Simulation summary

According to SCAN, the (110) surface of SrB6 (space group #221) (5.9 Å slab) has a work function of 4.91 eV. Experimentally, SrB6 (Pm-3m) has a work function of 2.67 eV (thermionic emission).
At the PBEsol level, the (101) surface of PtGe4 (space group P4/nbm) (5.7 Å film) shows a work function of 4.56 eV.
At the PBE level, the (10-10) surface of Re2C (space group #194) (5.0 Å slab) shows a work function of 4.74 eV.
At the WC level, a thin (0001)-oriented layer of Co (thickness ≈ 14 Å, Pd substituted for the outermost Co) shows a work function of 5.26 eV.
At the PBEsol level, the (110) surface of NiCu5 (space group #123) (7.1 Å slab) shows a work function of 4.77 eV.
According to r2SCAN, the (010) surface of ordered TaAs0.5P0.5 (space group #44) (6.8 Å slab) has a work function of 4.86 eV.
At the r2SCAN level, a 2D sheet of SnCuO2 (space group #99) (2 ML) shows a work function of 5.23 eV.
At the r2SCAN level, a thin (100)-oriented layer of HfTiGeSi3 (thickness ≈ 9 Å, indices referred to the ordered cell) shows a work function of 4.07 eV.
At the r²SCAN+D4 level, the (001) surface of In (space group Im-3m) (7.4 Å film) shows a work function of 4.22 eV. As measured, In (I4/mmm) has a work function of 4.2 eV.
At the LDA level, the (11-20) surface of Cr2SbTe (space group #187) (8.0 Å slab) shows a work function of 4.53 eV.
At the LDA level, a neutral gallium vacancy (V_Ga) (next to 1 Ga and 3 S) in a sheet of ordered GaSe0.5S0.5 (cell size N_atoms = 36) (remark: doubtful) shows a work function of 5.67 eV.
According to PBEsol, the (11-20) surface of AlB2-type ZrB2 (space group #191) (7.9 Å slab) has a work function of 4.00 eV. Experiment gives ZrB2 (P6/mmm) a work function of 3.67 eV (extrapolated to 0 K; increases linearly with temperature, thermionic emission).
According to r2SCAN, the (100) surface of Nb2W3Mo2 (space group #12) (4.9 Å slab) has a work function of 3.92 eV.
According to MS2, the (111) surface of Pd (space group Fm-3m) (13.7 Å film) has a work function of 5.27 eV. Measurements on it find a work function of 5.55 eV ((111) face).
At the PBEsol level, the (11-20) surface of TaMoC2 (space group #187) (4.4 Å slab) shows a work function of 4.28 eV.
At the PBEsol level, the (001) surface of WMo (space group P21/m) (20.5 Å film) shows a work function of 4.39 eV.
According to PBE, the (11-20) surface of Sr2N (space group #166) (3.8 Å slab) has a work function of 1.36 eV.
At the LDA level, the (110) surface of W2Mo (space group #67) (3.8 Å slab) shows a work function of 4.49 eV.
At the PBEsol level, the (11-20) surface of Ni3Ge2 (space group #187) (5.8 Å slab) shows a work function of 4.82 eV.
According to RPBE, a 2D sheet of 3R-NbS2 (1-layer slab) has a work function of 5.98 eV.
According to PBE, the (100) surface of TiNbO4 (space group #119) (3.9 Å slab) has a work function of 3.92 eV.
According to PBEsol, the (010) surface of VCrAs2 (space group #26) (6.2 Å slab) has a work function of 3.37 eV.
According to PBEsol, the (110) surface of LaO (space group #225) (7.2 Å slab) has a work function of 2.58 eV.
According to r2SCAN, the (100) surface of PdNiGeSi (space group #31) (3.4 Å slab) has a work function of 4.75 eV.